DFT results

Compound; Symmetry; Case; Method; Remark; Maximum atom-resolved spin moment [μB]; expt.
Bi2AlFeO6; R3; +3% uniaxial strain along [0001]; PBE+U; not the ground state; 4.107; -
AgP2VSe6; C2, no. 5; -; HSE06 hybrid DFT; -; 1.934; -
Li2Cr3TeO8; R-3m, no. 166; (10-10) biaxial strain, ε = +2.25%; DFT (PBE); -; 2.948; -
cobalt blue (CoAl2O4); -; -; DFT (PBEsol); -; 2.503; ordered moment 1.9 μB (spinel, for Co, collinear, along [001])
LaCrO3; R-3c, no. 167; -; DFT (PBEsol); -; 2.529; LaCrO3 (orthorhombic perovskite, Pnma): ordered moment 2.5 μB (for Cr, neutron diffraction)
NbMoO5; Amm2, no. 38; (001) biaxial strain, ε = -1.5%; DFT (PBEsol); doubtful; 0.200; -
Li2VMo2O8; P1, no. 1; -; PBE+U; -; 1.890; -
Sr3CoSb2O9; Immm; -; r2SCAN meta-GGA; -; 2.630; -
BaV2B2O7; Cmcm, no. 63; -; r2SCAN meta-GGA; -; 1.770; -
VZrN2Cl; F222; -; DFT (PBEsol); -; 1.212; -
CoC2N2S2; -; sheet; DFT (PBE); -; 0.749; -
Cu2MnF8; P21/c, no. 14; -; r2SCAN meta-GGA; -; 2.930; -
KNiN3O9; P-6c2, no. 188; -; PBE+U; -; 1.790; -
KCr3O8; C2/m, no. 12; uniaxially strained by -1% along [001]; DFT (PBE); -; 2.660; -
Li2NiW2O8; P-1, no. 2; ε_biax = +2% in the (010) plane, all other strains zero; LDA+U; -; 1.743; Li2NiW2O8 (P-1): ordered moment 1.8 μB (for Ni, at 1.5 K, by neutron diffraction, on a powder)
Na4BiVO6; C2/c, no. 15; -; r2SCAN meta-GGA; -; 1.650; -